Compound & Space group & Case & Method & Remark & Result & measured \\
\hline
HfPd$_3$ & R-3m & - & PET-MAD-S 1.6 (machine-learned potential) & - & enthalpy of formation -0.87 eV/atom & HfPd3 (P63/mmc): formation enthalpy -354 kJ/mol \\
Fe$_3$Co$_4$Pt & I4/mmm & neutral Pt antisite on the Co site, 32-atom simulation cell, with respect to the elemental phases & DFT (PBEsol) & - & formation energy 0.09 eV & - \\
vanadium ditelluride & R3m & sheet, 4 ML & rev-vdW-DF2 & - & magnetization M 0.29 μ_B/atom & - \\
LaAu6Si2 & P4/mmm & neutral La interstitial, 36-atom cell, from the pure elements & PET-OMat-S (machine-learned potential) & doubtful: the cell, or its vacuum, may be too small for this result & formation energy 1.84 eV & - \\
RbYTl$_2$I$_6$ & R3 & - & r2SCAN meta-GGA & - & incompressibility 12 GPa & - \\
KMgSbCl$_6$ & P312 & (11-20) face, 10.0 Å thick & HSE06 hybrid DFT & - & calculated E$_g$ 4.25 eV & - \\
NiSiSe & - & (100) film, thickness of about 8 Å, with substitution of the outermost Se by Te & r2SCAN meta-GGA & - & ionization energy 4.63 eV & - \\
C15 TaCr$_2$ & - & Li replacing Cr, 25% Li doping & r2SCAN meta-GGA & - & lattice parameter a 6.868 Å; average bond length at the dopant site (6 nearest neighbors) 2.487 Å; volume change per atom -1.458 % & - \\
M-type GdTaO4 & C2/c & (010) surface, 5.5 Å film & HSE12 & - & E$_{vac}$ − E$_{CBM}$ 2.23 eV & - \\
Cd$_4$S$_3$Se & C2/m & (010) face, 7.7 Å thick & r2SCAN meta-GGA & - & ionization energy 5.35 eV & - \\
FrTlCl3 & R-3 & - & HSE06 hybrid DFT & - & calculated occupied-unoccupied gap 2.161 eV & - \\
AgInSn & F-43m & Ga replacing In, 1 out of 8 & r2SCAN meta-GGA & - & ΔE$_{sub}$ 0.31 eV & - \\
Gd3YO6 & R-3 & Lu substituting for Y (site 2 of 2), 1 in 4 & DD-r²SCANH & - & calculated largest spacing between adjacent energy levels near the Fermi level 6.299 eV; calculated occupied-unoccupied gap 6.299 eV; net spin magnetisation per cell 84 Bohr magnetons; maximum site-projected spin moment 6.944 Bohr magnetons & - \\
Sr$_3$Pd$_8$Au & C2/m & neutral Pd monovacancy (6-fold site), 36-atom simulation cell, with respect to the elemental phases & r²SCAN+SOC & doubtful: it includes the strain energy of another functional's geometry & formation energy 0.83 eV & - \\
YAlSi & - & (110) film, thickness t ≈ 7 Å (ordered-cell indices), Cd substitution at the outermost Al sites & HSE06 hybrid DFT & - & work function Φ 3.91 eV & - \\
In$_6$GaN$_7$ & Imm2 & neutral In self-interstitial, 28-atom supercell & r2SCAN meta-GGA & - & max. displacement of host atoms 1.003 Å & - \\